First-principles data

| formula | symmetry | system | functional | remark | result | experimental value |
|---|---|---|---|---|---|---|
| orthorhombic Co2MoNi | Pmm2 | constrained to the MnCo2Ni lattice | PBE | - | magnetic moment per atom 0.44 μB per atom | - |
| tetragonal ordered Ta0.5Nb0.5Co3 | P4/mmm | +1.6% equibiaxial strain in (001), other strain components zero | PBEsol | - | average nearest-neighbor distance 2.560 Å; shortest bond length from Nb to its first coordination sphere 2.559 Å; distance from Nb to its farthest first-shell neighbor 2.582 Å | - |
| cubic CN3Nb4 | Pm-3m | - | PBEsol | doubtful | average DOS within approximately ±0.2 eV of the Fermi level 0.500 states/eV per atom | - |
| orthorhombic ordered W0.25Mo0.75Ru3 | Pmm2 | - | PET-OMat-S (machine-learned potential) | without LO-TO splitting | top zone-centre optical mode 214 cm-1 | - |
| Ti2CN | R-3m | at 2.5 GPa | PET-OMat-S (machine-learned potential) | - | cell volume per atom 9.8 A^3/atom | - |
| monoclinic Cd4HfO8Sn | P2/m | (010)-plane biaxial strain: -1% | PBEsol | - | average electron effective mass 0.17 m0 | - |
| MoNb2ReS8 | - | two-dimensional crystal | PBE | - | average nearest-neighbor distance 2.415 Å; distance between the outermost atomic planes 3.146 Å; a-axis length 6.507 Å; b-axis length 11.28 Å; average of the 6 shortest interatomic distances from the Re site 2.406 Å | - |
| tetragonal ordered CdSe0.5Te0.5 | P4/nmm | P4/nmm before relaxation | LDA | doubtful: it includes the strain energy of another functional's geometry | formation energy from the elements -0.31 eV per atom | - |
| InGaS2 | P-6m2 | - | PBE+D3(BJ) | - | cell volume per atom 23.9 A^3/atom | - |
| cubic O2Zr | Fm-3m | - | rev-vdW-DF2 | - | cell volume per atom 11.0 A^3/atom | volume = 11.34 Å³/atom (diffraction) |
| GeIn2Te4 | - | two-dimensional crystal, strained -1.5% along both in-plane axes | PBEsol | - | work function Φ 5.11 eV | - |
| orthorhombic ordered Hf0.5Zr0.5SiO4 | C222 | - | SevenNet-l3i5 (machine-learned potential) | - | formation energy from the elements -2.82 eV per atom | - |